Crystal, Symmetry, System, Method, Calculated energy gap [eV], experimental value
Al1 In1 O3, C2/m, at a pressure of 4 GPa, HSE06@PBE, 4.21, -
Ga2PAs, P3m1, -, PBE0@PBE, 2.29, "Ga2PAs (alloy, F-43m): band gap 2.0 eV (300 K)"
SnGe5Si2, P3m1, -, PBEsol, 0.00, -
Ni5 Pt1, Cmmm, -, WC, 0.00, -